DFT results

r²SCAN run on Ni6IrAl6Si2 (space group R-3m, rhombohedral) finished: rigidity modulus = 54 GPa, E = 148 GPa
r²SCAN run on Ni23Ge6Se4 (space group C222, orthorhombic) (remark: the magnetic order is undecided) finished: net magnetization = 0.00 μB/atom
r²SCAN run on Ca2Sc3Ge3 (space group P6_3/mcm, hexagonal) (remark: the magnetic order is undecided) finished: maximum local magnetic moment = 0.12 μB, magnetic polarization J = 0.06 T, unsigned degree of spin polarisation at E_F = 44 %
r2SCAN+U run on AlTi3O8 (space group P-4m2, tetragonal) (remark: the magnetic order is undecided) finished: maximum local magnetic moment = 0.43 μB, magnetic polarization J = 0.09 T, unsigned degree of spin polarisation at E_F = 96 %, energetic preference for ferromagnetism over the lowest-lying alternative ordering = 0.0 meV per magnetic atom
GGA-PBEsol run on Ni7Si (space group Fm-3m) finished: electron mean free path–resistivity product λρ_0 = 8.1 10⁻¹⁶ Ω m², (ρλ)_min (best transport axis) = 8.1 10⁻¹⁶ Ω m², ρ × λ (worst-case axis) = 8.1 10⁻¹⁶ Ω m², spin polarization of the current (negative for minority spin) = -15 %
r²SCAN run on CoPt2Cu (space group R-3m, rhombohedral) finished: E_f = -0.11 eV per atom
r2SCAN, against HSE06's band edges run on GaAlSb2 (space group R3m), interstitial H finished: defect donor level below the conduction band edge = 0.49 eV, energy of the defect's acceptor level (E_VBM = 0) = 0.50 eV, energy separation between the deepest defect level and the nearest band edge = 0.49 eV, defect formation energy of interstitial hydrogen in the +1 charge state for E_F at the top of the valence band = 1.43 eV
HSE run on ordered Cd0.75Zn0.25O (space group R-3m, rhombohedral) finished: calculated E_g^dir = 1.25 eV [experiment: Cd0.75Zn0.25O (alloy, Fm-3m): optical gap = 2.8 eV]
r²SCAN run on PrNi9In2 (space group P4/mbm, tetragonal) finished: volumetric mass density = 9.09 g/cm³, ΔE vs. competing phases = -7 meV/atom, electronic density of states at the Fermi level N(E_F) = 0.78 per eV per atom
r²SCAN run on La3Ni7Ge (space group Pn-3m, cubic) (remark: the magnetic order is undecided) finished: maximum local magnetic moment = 0.63 μB, magnetic polarization J = 0.05 T, unsigned degree of spin polarisation at E_F = 2 %
r2SCAN+rVV10 run on NaHf5Ge5Sb5 (space group P4/nmm, tetragonal) finished: net magnetization = 0.00 μB/atom
r²SCAN run on orthorhombic Cu2GeSe3 (space group Imm2), (100) surface finished: surface formation energy = 0.32 J/m^2
r2SCAN+rVV10 run on HgBe2Te3 (space group Imm2, orthorhombic) finished: volumetric mass density = 6.41 g/cm³, E_coh per atom = 2.99 eV per atom
the study of doping limits (r2SCAN, against HSE06's band edges) run on BaSr2Cu2Sc2O5Se2 (space group I4/mmm, tetragonal) finished: E_CBM − E_pin for n-type doping = 2.16 eV
HSEsol run on Pb3Pt2Sn3O16 (space group P2) finished: net magnetization = 0.00 μB/atom
r²SCAN run on ScTi3Ni3Pt9 (space group C2/m) finished: net magnetization = 0.03 μB/atom